First-principles data

Na2K4AsSb (space group P-6m2, No. 187) by DFT-r2SCAN -> m_e* 0.15 m₀
GaIn4PAs4 (space group Imm2, No. 44), ε_[010] = -1.6%, uniaxial by PET-OMat-S (machine-learned potential) -> volume 27.5 Å^3/atom
AlGa4As3Sb2 (space group R3m, No. 160) by HISS -> volume 24.8 Å^3/atom
CdSr2O3 (space group I4/mmm, No. 139), at a pressure of 16 GPa by DFT-PBEsol (remark: without LO-TO splitting) -> maximum zone-center phonon frequency (no LO-TO splitting) 543 cm^-1
PdIrBaO6 (space group P312, No. 149) by DFT-HSE06 -> ΔH_f -1.06 eV/atom
Ti7MnGe4 (space group C2/m), +1.6% biaxial strain in the (001) plane by DFT-HSE06 -> volume 15.7 Å^3/atom
MgGeP2 (space group I-42d) by PBEsol+D3(BJ) (remark: doubtful) -> ε_s 11.8
CdSb2 (space group I4122, No. 98), (110) plane strained biaxially by +0.75% by DFT (LDA) -> near-Fermi-level density of states (DOS, window half-width ≈ 0.2 eV) 0.133 states/eV per atom, total energy per atom referenced to zero strain 0.962 meV per atom, average of the two in-plane principal stresses (tension taken as positive) 0.615 GPa
Bi4CaSrO8 (space group Cm, No. 8) by r2SCAN+D3(BJ) (remark: doubtful) -> hole effective mass m_h* harmonically averaged over directions 1.814 m₀
Cd5S3SeTe (space group R3m, No. 160) by MACE-MPA-0 (machine-learned potential) -> volume 29.0 Å^3/atom
Zn3PdCa2 (space group R-3m, No. 166) by DFT (LDA) -> ΔH_f -0.45 eV/atom
AlAu2Mg (space group P63/mmc, No. 194) by DFT-PBEsol -> near-Fermi-level density of states (DOS, window half-width ≈ 0.2 eV) 0.211 states/eV per atom, G_VRH 47.75 GPa, aggregate Young's modulus Y (VRH) 125.6 GPa, elastic tensor component C11 189.3 GPa, elastic tensor component C12 89.70 GPa, elastic tensor component C13 73.49 GPa
AgVGe (space group P4/nmm) by DFT-PBEsol -> volume 15.7 Å^3/atom
IrCoV2La (space group Cmcm, No. 63) by DFT-PBEsol -> near-Fermi-level density of states (DOS, window half-width ≈ 0.2 eV) 0.789 states/eV per atom, G_VRH 49.98 GPa, aggregate Young's modulus Y (VRH) 134.6 GPa, Poisson's ratio ν_H in the Hill approximation 0.346, longitudinal wave speed c_L in a polycrystal 4.722 km s⁻¹, polycrystalline shear wave velocity 2.289 km s⁻¹
WGe2 (space group I4/mmm, No. 139), (001) plane strained biaxially by +2% by DFT-HSE06 -> near-Fermi-level density of states (DOS, window half-width ≈ 0.2 eV) 0.089 states/eV per atom, total energy per atom referenced to zero strain 16.35 meV per atom, average of the two in-plane principal stresses (tension taken as positive) 8.471 GPa
Zn3MgSr (space group I-4m2, No. 119) by AM05+SOC (remark: doubtful: it includes the strain energy of another functional's geometry) -> ΔH_f -0.14 eV/atom
MgSrSe2 (space group R-3m, No. 166) by DFT-r2SCAN -> ΔH_f -1.86 eV/atom
Zn3Au (space group P63/mmc, No. 194), with the lattice vectors of PdZn3 by DFT-r2SCAN -> ρ(300 K) 4.7 μΩ-cm
Ag4LaSi2 (space group I4/mmm, No. 139) by DFT-PBEsol -> ΔH_f -0.06 eV/atom
Zn3Se2Te (space group P3m1, No. 156) by sX-LDA -> m_e* 0.13 m₀
hexagonal MgCsCl3 by vdW-DF3-opt1 -> volume 26.8 Å^3/atom
BiNO2F6 (space group Cmmm) by PBEsol+D3(BJ) (remark: doubtful: it relaxed to a cell whose proportions differ from the given one's by over 8%; without LO-TO splitting) -> maximum zone-center phonon frequency (no LO-TO splitting) 2359 cm^-1
Ti2CO (space group R3m, No. 160) by PET-OMAD-S (machine-learned potential) -> minimum optical phonon frequency ω_min at the Γ point (imaginary modes negative) 253.6 cm^-1
magnetite (Fe3O4) (space group Fd-3m), at 10 GPa by r2SCAN+rVV10 -> volume 10.2 Å^3/atom [experiment: Fe3O4 (Fd-3m) at ambient pressure: volume 10.51 Å³/atom (14 K, diffraction)]